{"compound": "BaB2O4", "space_group": "Pbcn", "method": "HSE06", "calculated band gap [eV]": 6.57, "experiment": "BaB2O4 (β, R3c): band gap 6.2 eV (single crystal, 298 K, direct)"}
{"compound": "Y7Th2C3N3F6", "space_group": "P3m1", "method": "r2SCAN", "volume [Å³ per atom]": 15.2}
{"compound": "titanium aluminum boride Ti8AlB18", "space_group": "P6/mmm", "system": "interstitial O atom (O_{i})", "method": "r2SCAN", "binding energy of one added O atom [eV]": -0.84, "volume that one added O atom takes up [Å³]": 10.3, "change of the cell's net moment with one O atom added [μB]": 0.00}
{"compound": "Y2Bi12InIrO24", "space_group": "R-3", "method": "r2SCAN", "density [g/cm³]": 8.42, "energy above competing phases [meV/atom]": 124, "cohesive energy [eV/atom]": 4.33}
{"compound": "sodium tantalum tungsten nitride Na3Ta3W8N16", "space_group": "R-3m", "method": "r²SCAN+rVV10", "calculated band gap [eV]": 0.00}
{"compound": "cesium cadmium sulfide Cs2Cd3S4", "space_group": "Ibam", "method": "r²SCAN+rVV10", "volume [Å³ per atom]": 28.9}
{"compound": "barium magnesium aluminum nitride BaMg2Al2N4", "space_group": "P4/m", "method": "r2SCAN", "formation energy [eV per atom]": -1.22}
{"compound": "MnFeNiSi", "space_group": "F-43m", "method": "r2SCAN", "largest atomic moment [μB]": 3.19, "magnetisation [T]": 1.31, "size of the spin polarisation at Fermi level [%]": 100, "lead of parallel spins over the best other order [meV per magnetic atom]": 78}
{"compound": "potassium thallium lanthanum selenide KTlLa2Se4", "space_group": "R-3m", "method": "r²SCAN+rVV10", "calculated band gap [eV]": 2.16}
{"compound": "TlSe-type TlInS2", "space_group": "I4/mcm", "method": "HSE06", "calculated least direct gap [eV]": 1.49, "calculated band gap with spin-orbit coupling [eV]": 1.28, "experiment": "TlInS2 (C2/c): band gap 2.2 eV (indirect); TlInS2 (monoclinic layered, C2/c): smallest direct gap 2.28 eV (300 K, optical measurements)"}
{"compound": "Ni3Sn4 intermetallic", "space_group": "C2/m", "system": "(001) surface plane", "method": "r2SCAN", "adsorption energy of H by r2SCAN [eV]": -0.18, "adsorption energy of CO by r2SCAN [eV]": -1.57, "adsorption energy of H less that of CO by r2SCAN [eV]": 1.39}
{"compound": "potassium yttrium telluride KY3Te4", "space_group": "R-3m", "system": "(0001) surface plane", "method": "r²SCAN+rVV10", "surface energy [J/m²]": 0.51}